[r2SCAN] As1 Ga3 Te4 Zn1 in P1, triclinic: enthalpy of formation = -0.5 eV/atom
[r2SCAN] Sc-Ni-Al compound ScNiAl in Cmcm, orthorhombic: enthalpy of formation = -0.6 eV/atom
[r2SCAN] lanthanum cobalt silicide LaCo8Si5 in I4/mcm, tetragonal: enthalpy of formation = -0.4 eV/atom
[r2SCAN] indium chromium vanadium sulfide InCr3V2S8 in Cm, monoclinic: enthalpy of formation = -1.0 eV/atom
[r2SCAN+rVV10] manganese beryllium arsenide MnBeAs in P4/nmm, tetragonal: enthalpy of formation = -0.1 eV/atom
[r2SCAN+rVV10] silver cobalt chloride AgCoCl4 in P-1, triclinic: enthalpy of formation = -0.8 eV/atom
[r2SCAN+rVV10] BYF in C2/m, monoclinic: enthalpy of formation = -4.5 eV/atom
[PBE] scandium titanium nickel silicide Sc2TiNi3Si3 in Amm2, orthorhombic: enthalpy of formation = -0.8 eV/atom
[r2SCAN+D4] zavaritskite (bismuthyl fluoride): enthalpy of formation = -2.0 eV/atom
[r2SCAN] calcium holmium oxide Ca3Ho4O9 in C2/m, monoclinic: enthalpy of formation = -3.6 eV/atom
[r2SCAN] Gd-Fe-Bi compound Gd6FeBi2 in P-62m, hexagonal: enthalpy of formation = -0.6 eV/atom
[r2SCAN+rVV10] cesium beryllium platinum selenide Cs2Be2PtSe4 in Cmc21, orthorhombic: enthalpy of formation = -1.0 eV/atom
[r2SCAN+rVV10] potassium lanthanum bismuth selenide K2LaBiSe4 in C2, monoclinic: enthalpy of formation = -1.4 eV/atom
[r2SCAN+U] chromium titanium oxide CrTi2O6 in P42/mnm, tetragonal: enthalpy of formation = -2.8 eV/atom
[PBEsol] ruthenia in P42/mnm, tetragonal: enthalpy of formation = -1.1 eV/atom [experiment: formation enthalpy -313.5 kJ/mol (298.15 K, solid-electrolyte emf with measured heat capacities)]
[optB86b-vdW] thallium palladium selenide Tl2PdSe2 in Pbam, orthorhombic: enthalpy of formation = -0.4 eV/atom
[HSE06] chalcopyrite BeGeN2: enthalpy of formation = -0.7 eV/atom
[r2SCAN] manganese thallium arsenide Mn4TlAs3 in P4/mmm, tetragonal: enthalpy of formation = -0.4 eV/atom
[r2SCAN+U+rVV10] potassium lithium vanadium chloride K2LiVCl6 in C2/m, monoclinic: enthalpy of formation = -1.9 eV/atom
[r2SCAN0] cubic perovskite potassium magnesium trichloride: enthalpy of formation = -2.2 eV/atom
[r2SCAN+rVV10] cobalt manganese molybdenum oxide CoMnMoO6 in P42nm, tetragonal: enthalpy of formation = -1.9 eV/atom
[r2SCAN+rVV10] potassium vanadium molybdenum oxide KVMoO6 in P-1, triclinic: enthalpy of formation = -2.4 eV/atom
[HSE06] vanadium(IV) oxide in Pbca, orthorhombic: enthalpy of formation = -2.6 eV/atom [experiment: V2O4 (P21/c): formation enthalpy -342 kcal/mol, or -2.47 eV/atom (298 K)]
[HSEsol] Br1 Cl3 Cs2 Zn1 in Pnma, orthorhombic: enthalpy of formation = -1.8 eV/atom
[r2SCAN] Y-Ni-Bi compound YNiBi2 in P4/nmm, tetragonal: enthalpy of formation = -0.5 eV/atom
[PBE] GdRh3B in Pm-3m: enthalpy of formation = -0.8 eV/atom
[PBE] scandium tantalum aluminum carbide ScTaAl3C4 in P-6m2, hexagonal: enthalpy of formation = -0.3 eV/atom
[r2SCAN] titanium vanadium oxide TiV2O7 in Amm2, orthorhombic: enthalpy of formation = -2.7 eV/atom
[r2SCAN] calcium silicon nitride in P212121, orthorhombic: enthalpy of formation = -1.4 eV/atom
[r2SCAN] sodium magnesium palladium hydride NaMgPdH6 in F-43m, cubic: enthalpy of formation = -0.1 eV/atom
[PBE] Cs2CrCl4 in Cmce: enthalpy of formation = -1.6 eV/atom
[HSE06] Rb2NaInP2 in Ibam: enthalpy of formation = -0.5 eV/atom